Computed values

Cd1 Cu1 F1 Te1 (P4/nmm, no. 129)
functional: DFT-r2SCAN
calculated band-gap energy: 0.0 eV

Ba2 O4 Si1 (I4/mmm, no. 139)
functional: DFT (LDA)
calculated band-gap energy: 2.9 eV

Al2 Se2 Te3 (Cm, no. 8)
functional: DFT-HSE06
calculated band-gap energy: 1.7 eV

Cr1 Mg1 O4 (Cmcm, no. 63)
functional: GW (G0W0 from HSE06)
calculated band-gap energy: 5.2 eV

Bi1 Cu1 O1 S1 (P4/nmm, no. 129)
functional: evGW@r2SCAN
calculated band-gap energy: 1.0 eV
experiment: band gap 1.07 eV (powder, infrared diffuse reflectance)

Cs1 H4 K1 Rb2 (P4/mmm, no. 123)
functional: revTPSS
calculated band-gap energy: 2.7 eV

Cu1 Hf1 Sn1 (P6$_{3}$mc, no. 186)
functional: DFT-r2SCAN
calculated band-gap energy: 0.0 eV

CsGaPH (P3m1)
functional: DFT (LDA)
calculated band-gap energy: 1.3 eV

B4 V1 W1 (Immm, no. 71)
functional: DFT-HSE06
calculated band-gap energy: 0.0 eV

HfVSi2O7 (C2), at 4.5 GPa
functional: DFT-HSE06
calculated band-gap energy: 3.3 eV

Ag1 Cl6 Cs1 Sn1 (P312, no. 149), shear strain of +6.75% between the [11$\bar{2}$0] and [1$\bar{1}$00] directions
functional: evGW0@r2SCAN
calculated band-gap energy: 5.0 eV

K2 S1 Se1 (P6$_{3}$mc, no. 186)
functional: WC
calculated band-gap energy: 1.2 eV

Hf2 Ir1 Ti3 (R$\bar{3}$m, no. 166)
functional: DFT (LDA)
calculated band-gap energy: 0.0 eV

Ba2ErPO6 (Fm-3m)
functional: DFT-PBEsol
calculated band-gap energy: 0.0 eV

Cd1 S5 Sn4 (R$\bar{3}$m, no. 166)
functional: DFT (LDA)
calculated band-gap energy: 0.0 eV

Pb3 S1 Se2 Sn1 Te1 (Pmm2, no. 25)
functional: optB88-vdW
calculated band-gap energy: 0.2 eV

SrInB2O6 (R-3)
functional: DFT-HSE06
calculated band-gap energy: 0.0 eV

KCoO2 (P4/nmm), -2% biaxial strain in the (001) plane
functional: DFT-HSE06
remark: not the ground state
calculated band-gap energy: 2.8 eV

Al1 Co2 Cu2 Ru3 (I4mm, no. 107)
functional: DFT-PBEsol
calculated band-gap energy: 0.0 eV

Pd1 V4 Zn1 (P4/mmm, no. 123), at the lattice parameters of V$_{4}$NiZn
functional: DFT (LDA)
calculated band-gap energy: 0.0 eV

cubic BaF2 (Fm-3m)
functional: GW (G0W0 from PBE)
calculated band-gap energy: 9.7 eV
experiment: band gap 10.5 eV

ScAlN2 (I41/amd), +1.5% biaxial strain in the (001) plane
functional: optPBE-vdW
calculated band-gap energy: 1.1 eV

Ca2 Sn1 Te3 (P$\bar{3}$m1, no. 164)
functional: MS2
calculated band-gap energy: 1.4 eV

Cs2La2SSe3 (P3m1)
functional: DFT (LDA)
calculated band-gap energy: 2.1 eV

TiRh5 (Cmmm), at 5 GPa
functional: DFT-PBEsol
calculated band-gap energy: 0.0 eV

Hg1 Mg1 P4 Sn2 (I$\bar{4}$, no. 82), +1.6% strain along the [001] axis, no transverse cell relaxation
functional: DD-RSH-CAM
calculated band-gap energy: 1.2 eV

CdZn4S3Se2 (R3m)
functional: DFT-r2SCAN
calculated band-gap energy: 1.3 eV

Ir1 Rh1 Ta1 Zn1 (I$\bar{4}$m2, no. 119), +1.5% axial strain in the [001] direction
functional: DFT-HSE06
calculated band-gap energy: 0.0 eV

N2 Nb1 Zr1 (P$\bar{6}$, no. 174), at the lattice parameters of ZrWN$_{2}$
functional: HISS
calculated band-gap energy: 0.0 eV

Hf1 In3 N4 (Pm$\bar{3}$m, no. 221), ε$_{biax}$ = -0.8% in the (110) plane
functional: DFT (LDA)
calculated band-gap energy: 0.0 eV

TiAl3-type Pd3In (I4/mmm), +2% biaxial strain in the (110) plane
functional: DFT-HSE06
calculated band-gap energy: 0.0 eV

Al4 Br1 Cl1 I2 Se4 (P1, no. 1), at the lattice parameters of Al$_{4}$Te$_{4}$BrClI$_{2}$
functional: evGW0@PBEsol
calculated band-gap energy: 3.9 eV